First-principles data

compound & symmetry & case & method & remark & V/N [Å3/atom] & lab value \\
\hline
hexagonal Pt5W & No. 189 & external pressure of 4.5 GPa & r²SCAN+SOC & - & 15.0 & - \\
tetragonal CdMgN2Rh2 & No. 123 & - & PET-OMAD-S (machine-learned potential) & - & 13.1 & - \\
hexagonal CaCu2Pt3 & No. 191 & - & GGA-PBEsol & - & 16.6 & - \\
monoclinic RuTaW2 & No. 6 & - & GGA-PBEsol & - & 15.6 & - \\
Ta2Pt & I4/mcm & - & r²SCAN+rVV10 & - & 17.4 & - \\
tetragonal Cu3Si & No. 123 & - & GGA-PBEsol & - & 11.5 & - \\
cubic MoV & No. 221 & (1+1) SL & HISS & - & 14.0 & - \\
cubic F6NaTa & No. 225 & - & PBEsol+D3(BJ)-ATM & - & 18.2 & - \\
orthorhombic Al4Cu3Ru & No. 65 & - & r²SCAN+SOC & - & 13.0 & - \\
1T-S2V & - & - & rVV10 & - & 17.7 & - \\
Al & - & under uniaxial strain of -3.6% in the [111] direction & MEAM (force field) & - & 16.4 & unstrained Al (Fm-3m): volume 16.41 Å³/atom (diffraction) \\
rhombohedral MoPd4 & No. 166 & (0001) plane strained biaxially by +0.75% & TM & - & 15.0 & - \\
tetragonal AsAuO4 & No. 82 & - & mBEEF & - & 14.0 & - \\
rhombohedral AlAs4Ga5P2 & No. 146 & under uniaxial strain of +2.4% in the [1-100] direction & GFN1-xTB (tight binding) & - & 23.3 & - \\
MgB2GeN4 & I-42m & - & GGA-PBEsol & - & 8.5 & - \\
trigonal C4PtSi4Sn & No. 156 & (11-20) plane strained biaxially by +1% & HSE & - & 12.8 & - \\
cubic Fe4RuV & No. 216 & - & TM & doubtful & 11.7 & - \\
orthorhombic InKS & No. 62 & - & r²SCAN & - & 27.4 & - \\
BaZnCu2 & C2/m & - & GGA-PBEsol & - & 21.5 & - \\
Au2HgSiS3Te & Cm & - & GGA-PBEsol & doubtful: it relaxed to a cell whose proportions differ from the given one's by over 8% & 23.6 & - \\
hexagonal CNbZr2 & No. 187 & - & HSE & - & 17.4 & - \\
rhombohedral BeHg4SSe4 & No. 160 & - & r²SCAN & - & 26.3 & - \\
orthorhombic Ba4CdZn & No. 65 & - & PET-MAD-S 1.6 (machine-learned potential) & - & 44.9 & - \\
monoclinic SSeSn2 & No. 8 & - & PBE0 & doubtful: the cell's symmetry or starting geometry may have kept it from a lower structure & 26.0 & - \\
CdNi2Si2 & I4/mmm & - & LDA & - & 13.8 & - \\
monoclinic TiZn10Zr & No. 12 & - & r²SCAN & - & 15.1 & - \\
trigonal AsIn2P & No. 156 & - & GGA-PBEsol & - & 26.7 & - \\
α-SnS & Pnma & - & PET-OMAD-S (machine-learned potential) & doubtful: it relaxed to a cell whose proportions differ from the given one's by over 8% & 23.2 & volume 24.54 Å³/atom (diffraction) \\
rock-salt PbSe & Fm-3m & -3.6% uniaxial strain along [111] & HSE & - & 29.0 & unstrained PbSe (Fm-3m): volume 28.71 Å³/atom (diffraction) \\
rhombohedral NSSc2 & No. 160 & - & HSE & - & 14.3 & - \\
orthorhombic Bi3Sr2 & No. 71 & - & PET-OMat-S (machine-learned potential) & - & 36.2 & Bi3Sr2 (Pnna): volume 35.03 Å³/atom (diffraction) \\
LaRhP & I41md & -0.8% uniaxial strain along [110] & MACE-MPA-0 (machine-learned potential) & - & 20.4 & - \\